At the DFT-PBEsol level, trigonal TaV (space group P-3m1, #164) shows a density of states within about 0.2 eV of the Fermi energy of 1.570 states/eV per atom and a ⟨vF⟩ of 2.330 10⁵ m/s.
According to PBE+D3(BJ), hexagonal Ga2SeS (space group P6_3mc, #186) has an elastic constant C33 of 38.33 GPa, an elastic constant C44 of 9.61 GPa and a ν (Hill average) of 0.240.
At the DFT-PBEsol level, monoclinic NiPtSi2 (space group Pm, #6) (shear strain of +3% between the [100] and [010] directions) shows a density of states within about 0.4 eV of the Fermi energy of 0.289 states/eV per atom, a strain energy Es of 3.557 meV atom⁻¹ and a shearing stress (τ) of 2.805 GPa.
According to MACE-MPA-0+D3(BJ) (machine-learned potential), cubic perovskite magnesium titanium trioxide has an average volume per atom of 11.2 Å3/atom. Experiment gives MgTiO3 (R-3) a volume of 10.25 Å³/atom (diffraction).
According to DFT-PBEsol, trigonal CrZrN2 (space group P-3m1, #164) (using the ZrMoN2 cell parameters) has an average nearest-neighbour interatomic distance of 2.171 Å and an average distance from the Cr site to its 6 nearest neighbors of 2.105 Å.
According to DFT (LDA), tetragonal Cd2STe (space group P-4m2, #115) ((110) plane strained biaxially by +1%) has a min. optical phonon freq. at Γ (imag. as negative) of 35.90 1/cm.
At the DFT-PBE level, rock salt magnesium monoxide ((111) plane strained biaxially by -1.2%) (remark: without LO-TO splitting) shows a highest-frequency Γ mode without LO–TO splitting of 392 1/cm. In experiments on unstrained MgO (rocksalt, Fm-3m), the highest zone-centre phonon is 396 cm⁻¹ (single crystal, 300 K, infrared spectroscopic ellipsometry).
According to DFT (LDA), wurtzite aluminium antimonide has an a of 4.321 Å, a length of lattice vector c of 7.116 Å, a calculated density of 4.293 g/cm3, an average nearest-neighbour interatomic distance of 2.651 Å, a minimum first-shell coordination distance d_min of Sb of 2.651 Å and a distance from Sb to its farthest first-shell neighbor of 2.661 Å. As measured, AlSb (F-43m) has a density of 4.2176 g/cm³ (289 K, specific gravity 16/4 C).
According to DFT-r2SCAN, trigonal Cu2AsBr (space group P3m1, #156) (+3% axial strain in the [11-20] direction) has a theoretical bandgap of 0.00 eV.
At the RPBE+D3(BJ) level, cubic AlB3Sb4 (space group P-43m, #215) (shear strain of +2.25% between the [001] and [110] directions) (remark: doubtful: it includes the strain energy of another functional's geometry) shows a strain energy Es of 1.737 meV atom⁻¹.
According to rVV10, rhombohedral HgSnSeTe (space group R3m, #160) has an average volume per atom of 28.9 Å3/atom.
According to DFT (LDA), hexagonal AlTaZrC (space group P6_3mc, #186) (remark: doubtful) has an energy per atom referenced to the P-3m1 atomic arrangement of -41.17 meV atom⁻¹.